Simulation summary

We ran RPBE on CaF2-type Al2Pt and found that its volume per atom is 18 Å³/atom. In experiments on it, the volume is 17.20 Å³/atom (diffraction).